{"compound": "TiSiO4 (titanium orthosilicate)", "space_group": "No. 119", "method": "DFT-LDA", "remark": "doubtful: it includes the strain energy of another functional's geometry", "formation energy from the elements [eV per atom]": -3.23}
{"compound": "Na2Li2TiS2O2", "space_group": "C2/m", "system": "at 12 GPa", "method": "r2SCAN meta-GGA", "longest O–neighbour distance in the first coordination sphere [Å]": 2.044, "relative volume change [%]": -13.73}
{"compound": "ZrPd3Ge2Si2", "space_group": "Pm", "system": "on the lattice of ZrCo3Ge2Si2", "method": "DFT (PBEsol)", "mean density of states in a window of roughly ±0.2 eV centred on EF [states/eV per atom]": 0.314, "Hill shear modulus [GPa]": 42.09, "E_Hill [GPa]": 119.8, "polycrystalline Poisson's ratio ν (Hill average)": 0.422, "longitudinal sound velocity vl (polycrystalline) [km/s]": 5.761, "aggregate shear-wave velocity VS [km/s]": 2.110}
{"compound": "ordered Si0.375Ge0.625", "space_group": "No. 160", "system": "+3% biaxial strain in the (0001) plane, other dimensions held", "method": "HSE06 hybrid DFT", "average nearest-neighbor distance [Å]": 2.436, "smallest first-neighbour distance of germanium [Å]": 2.423, "longest Ge–neighbour distance in the first coordination sphere [Å]": 2.486}
{"compound": "Rn", "space_group": "Fm-3m", "method": "DFT-LDA", "onset of the high-absorption region (α ≥ 10/μm) [eV]": 5.409, "reflectivity at 589 nm [%]": 6.026, "index of refraction n for 589 nm light": 1.651, "extinction coefficient k at 589 nm": 0.000, "index of refraction n for 193 nm light": 2.151, "extinction coefficient k at 193 nm": 0.341}
{"compound": "He", "space_group": "P63/mmc", "system": "at 1.5 GPa", "method": "rVV10", "c33 [GPa]": 15.43, "c44 [GPa]": 2.84, "polycrystalline Poisson's ratio ν (Hill average)": 0.324}
{"compound": "NaIn2TiCl6", "space_group": "No. 148", "method": "PET-OMat-S (machine-learned potential)", "frequency of the lowest Γ-point optical mode (negative values denote imaginary frequencies) [1/cm]": 29.22}
{"compound": "zircon-type hafnium orthosilicate", "system": "+0.5% uniaxial strain along [001]", "measured": "unstrained HfSiO4 (I41/amd): volume = 10.73 Å³/atom (diffraction)", "method": "GAM", "volume per atom [A^3/atom]": 10.9}
{"compound": "MgC2 (magnesium dicarbide)", "space_group": "No. 136", "system": "+1.6% biaxial strain in the (001) plane, other dimensions held", "method": "DD-RSH-CAM", "calculated Eg^dir [eV]": 4.995, "median photon energy of the optical transitions [eV]": 9.013}
{"compound": "chalcopyrite-type CuPN2", "system": "-2.4% uniaxial strain along [001]", "method": "mBJ", "remark": "doubtful", "harmonic mean of the directional hole effective masses [mₑ]": 3.372}
{"compound": "Y2Pt2In", "space_group": "P4/mbm", "system": "+1.5% biaxial strain in the (001) plane", "method": "HSE06 hybrid DFT", "average in-plane stress (tensile positive) [GPa]": 2.490}
{"compound": "PbO (lead monoxide)", "space_group": "No. 225", "system": "on the lattice of BaO", "measured": "unstrained PbO (phase not stated): bulk modulus = 23.1 GPa", "method": "PET-OMat-S (machine-learned potential)", "B0 [GPa]": 36}